First-principles data

Crystal	Space group	System	experiment	Theory	Remark	Result
L12 TiPt3	Pm-3m	-	volume = 14.80 Å³/atom (diffraction)	LDA	-	V/N 14.5 Å³ per atom
CuAlSe2	P42/m	+2.25% biaxial strain in the (001) plane	unstrained CuAlSe2 (I-42d): volume = 21.54 Å³/atom (diffraction)	WC	-	V/N 25.9 Å³ per atom
Mg₄Pd₆SbAs	C2/m	-	-	GGA-PBEsol	-	V/N 15.9 Å³ per atom
HfGeS₂	R3̄m	-	-	r²SCAN	-	V/N 22.2 Å³ per atom
Si₂S₃O	C2	ε_biax = +1% in the (010) plane	-	PET-OMAD-S (machine-learned potential)	without LO-TO splitting	ω_max(Γ) 938 cm⁻¹
ZrPtAl	P6̄2m	-	-	HSE	-	calculated energy band gap 0.00 eV
YTiAl₄	F4̄3m	-	-	WC	-	V/N 17.8 Å³ per atom
WTi2TaC4	R3m	-	-	GGA-PBEsol	-	average DOS within approximately ±0.2 eV of the Fermi level 0.336 states/eV per atom; Hill shear modulus 212.4 GPa; E_Hill 519.8 GPa; single-crystal elastic constant C11 591.3 GPa; single-crystal elastic constant C12 154.3 GPa; single-crystal elastic constant C13 196.6 GPa